Computed values

| formula | space group | method | bulk modulus K [GPa] | experiment |
|---|---|---|---|---|
| hcp osmium | - | MS2 | 448 | bulk modulus = 405 GPa (300 K, resonant ultrasound spectroscopy and pulse-echo) |
| tetragonal TlInSe2 | I4/mcm | r²SCAN | 27 | - |